La6UO12 (R-3): theory against experiment

Volume. Calculations give 16.53 Å³/atom with HSE06 hybrid DFT, 15.84 Å³/atom with LDA+SOC, 16.67 Å³/atom with r2SCAN meta-GGA, 16.51 Å³/atom with r2SCAN+rVV10, 16.25 Å³/atom with DFT (PBEsol), 16.83 Å³/atom with MACE-MPA-0 (machine-learned potential) and 16.32 Å³/atom with PET-MAD-S 1.6+D3(BJ) (machine-learned potential). Experiment gives 16.62 Å³/atom (diffraction).

Lattice constant a. Calculations give 10.48 Å with r2SCAN meta-GGA and 10.39 Å with DFT (PBEsol). Measurements give 10.468 Å (diffraction).

Lattice constant c. Calculations give 9.909 Å with DFT (PBEsol) and 9.993 Å with r2SCAN meta-GGA. In the lab it is 9.982 Å (diffraction).